cubic NaAu4Pb intermetallic [F-43m] / r2SCAN meta-GGA / magnetic moment 0.0 μB per atom
annealed Ga-doped Si (Ga content 10^20.37 cm⁻³, growth temperature 1200 °C, hydrogen pressure during growth 10^0 bar, annealing temperature 600 °C) / HSE (25% exact exchange in Si, 33% in Ge) / acceptor binding energy 0.0513 eV
tetragonal BaAu intermetallic [I41/amd] / DFT (PBE) / V/N 34 Å3/atom; vs expt.: BaAu (Pnma): volume = 32.83 Å³/atom (diffraction)
tetragonal VO(PO4) [P4/nmm] / r2SCAN meta-GGA / D_calc 3.26 g/cm^3 / formation energy ΔEcp relative to the most competing phases 18 meV/atom / crystal binding energy relative to isolated atoms 5.60 eV per atom
A-type Sc2O3 / r2SCAN meta-GGA / V/N 11 Å3/atom; vs expt.: Sc2O3 (Ia-3): volume = 11.96 Å³/atom (diffraction)
CaZnOSe [P63mc] / r2SCAN meta-GGA / Wulff-shape surface energy Σγ_hkl A_hkl/ΣA_hkl 0.66 J/m² / equilibrium crystal shape (ECS) flatness 1 / ΔEf (5 nm particle) -1.895 eV per atom
hexagonal sodium bismuth sulfide (Na3BiS4) [P63/mmc] / HSE06 hybrid DFT / calculated min. direct gap 1.13 eV
half-Heusler YPtBi(110) slab / r2SCAN+rVV10 / work function 3.6 eV
Cl–Si(O)–NH–Si–SH dimers at +1.2% strain / DFT (PBE) / destabilisation due to strain and steric congestion 0.79 eV per dimer / ionization energy (IE) 5.22 eV
Zn2CO4 [Pnma] / r2SCAN meta-GGA / D_calc 5.24 g/cm^3 / formation energy ΔEcp relative to the most competing phases 161 meV/atom / crystal binding energy relative to isolated atoms 4.56 eV per atom
Hf2SnN MAX phase [P63/mmc] / r2SCAN meta-GGA / V/N 17 Å3/atom
tetragonal yttrium zirconium antimonide (YZrSb) [I4/mmm] / r2SCAN+rVV10 / V/N 25 Å3/atom